Computed values

## NbVSb4 (Cm)
DFT-PBEsol results
bulk elastic modulus: 105 GPa

## Ga4TeSe2S (Pm)
HLE17 results
effective mass of electrons: 0.23 m_0

## monoclinic magnesium tungstate, arsenic at the oxygen position (As_O) (next to 1 W), sublattice concentration 1/16
DFT-HSE06 results
substitutional energy: 7.17 eV

## Ba3FeTa2O9 (P-3m1)
DFT-PBEsol results
ΔE_f: -2.85 eV atom⁻¹

## ZrNi2In5(100) surface (I4/mmm), 6.5-Å-thick slab
DFT-HSE06 results
calculated energy gap: 0.00 eV

## pašavaite (Pd3Pb2Te2), neutral interstitial boron (B_i), relative to the pure elements, supercell of 28 atoms
SevenNet-l3i5 (machine-learned potential) results
ΔE_f: 1.01 eV

## Sr2CeIrO6 (P21/c)
DFT-PBEsol results
density of electronic states g(E) within roughly 0.4 eV on either side of the Fermi level: 0.488 states/eV per atom
degree of spin polarisation around E_F: -21.36 %

## RuNi4Al5 (P4/mmm), (110) surface, 8.3 Å film
DFT-HSE06 results
vacuum work function: 4.84 eV

## Bi2S2Te (R3m), freestanding sheet, 2 ML
mTASK results
remark: doubtful
conduction band minimum below the vacuum level: 5.45 eV

## PtPd3Ag2(100) surface (P21/m), 7.9-Å-thick slab
DFT-r2SCAN results
vacuum work function: 5.13 eV

## Hf2Zr3C2N3(110) surface (I4/mmm), 9.2-Å-thick slab
DFT-r2SCAN results
density of electronic states g(E) within roughly 0.2 eV on either side of the Fermi level: 0.191 states/eV per atom

## Cs3Na3As2 (R-3m), lead at the sodium position (Pb_Na), sublattice concentration 1/12
DFT-HSE06 results
remark: doubtful: the cell's symmetry or starting geometry may have kept it from a lower structure
cell spin magnetic moment: 3 μ_B
highest spin magnetic moment among all atomic sites: 0.421 μ_B

## α-MoB2 (P6/mmm), Cu substituting for Mo, 12.5% Cu
DFT-HSE06 results
density of electronic states g(E) within roughly 0.4 eV on either side of the Fermi level: 0.325 states/eV per atom

## ZnWO4 (zinc tungstate) (P21/c)
HISS results
calculated E_g^dir: 2.594 eV

## LaAuZnAs2 (P3m1)
vdW-DF3-opt1 results
density of electronic states g(E) within roughly 0.2 eV on either side of the Fermi level: 0.070 states/eV per atom

## SrTeO3 (strontium tellurite) (P21/c), bismuth at the tellurium position (Bi_Te), sublattice concentration 1/8
SOGGA11 results
remark: doubtful: it includes the strain energy of another functional's geometry
substitutional energy: 1.94 eV

## GaAl4BP6 (P1), cadmium at the aluminum position (Cd_Al) (site 2 of 4), sublattice concentration 1/8
MACE-MPA-0 (machine-learned potential) results
substitutional energy: 1.29 eV

## AgCo2NiF8, slab model of the (010) surface, about 10 Å thick, orientation given in the ordered crystal's axes, with chlorine in place of the outermost fluorine
DFT-PBEsol results
calculated energy gap: 0.00 eV

## α-germanium monosulfide, freestanding sheet, 2 ML
PBE0@PBE results
calculated energy gap: 2.67 eV
experiment: GeS (Pnma): band gap = 1.6 eV (nanostructure, 60 layers, absorption edge)

## Y6Pt13Ga4 (Im-3m), Au substituting for Pt (next to 6 Y), 1 in 26
SevenNet-0 (machine-learned potential) results
substitutional energy: 0.34 eV

## In2GaAlSb4 (P-4m2), neutral aluminum-on-gallium antisite (Al_Ga), relative to the pure elements, supercell of 32 atoms
DFT-r2SCAN results
ΔE_f: -0.11 eV

## Cu2Sb-type manganese aluminum germanide, copper at the manganese position (Cu_Mn), sublattice concentration 1/8
r2SCAN+rVV10 results
density of electronic states g(E) within roughly 0.4 eV on either side of the Fermi level: 0.358 states/eV per atom
degree of spin polarisation around E_F: 12.93 %
cell spin magnetic moment: 17.74 μ_B
highest spin magnetic moment among all atomic sites: 2.893 μ_B

## lithium niobite (LiNbO2)
GW (G0W0 from HSE06) results
calculated energy of the lowest unoccupied state relative to the highest occupied state: 2.656 eV

## Y2Zn6Ge3 (P31m)
r2SCAN+SOC results
density of electronic states g(E) within roughly 0.4 eV on either side of the Fermi level: 0.159 states/eV per atom

## MgCdAgCu (F222)
DFT (LDA) results
density of electronic states g(E) within roughly 0.4 eV on either side of the Fermi level: 0.276 states/eV per atom

## MnFe2Ni3(100) surface (C2/m), 3.7-Å-thick slab
DFT-PBEsol results
surface formation energy: 2.85 J/m²

## ScCuSSe (C2/m)
DFT-PBEsol results
speed of sound (shear waves, polycrystal): 2.669 km s⁻¹
Debye temperature Θ_D from the average sound velocity: 333.1 K

## ZrPtSe4 (C2/m), freestanding sheet, 2 ML
EV93 results
E_vac − E_VBM: 4.96 eV

## NiCu2Sn2Sb2 (Cm)
PBEsol+DMFT results
highest long-lived on-site d-electron moment in the paramagnetic (PM) phase: 0.037 μ_B
highest instantaneous on-site magnetic moment of the d electrons: 0.949 μ_B
mass enhancement factor: 1.074

## WHfS4 (C2/m)
BEEF-vdW results
volume: 21.6 Å3/atom

## Tl2WCl4Br2 (C2/m), neutral vacancy on the thallium sublattice (V_Tl), supercell size: 36 atoms
DFT-HSE06 results
remark: doubtful: the cells may be in different spin or electronic states, so their differences needn't come from the stated change
density of electronic states g(E) within roughly 0.4 eV on either side of the Fermi level: 0.309 states/eV per atom

## CaMgPt2Al (I-4m2)
DFT-PBEsol results
remark: without LO-TO splitting
highest phonon wavenumber at q = 0 (without LO–TO splitting): 339 1/cm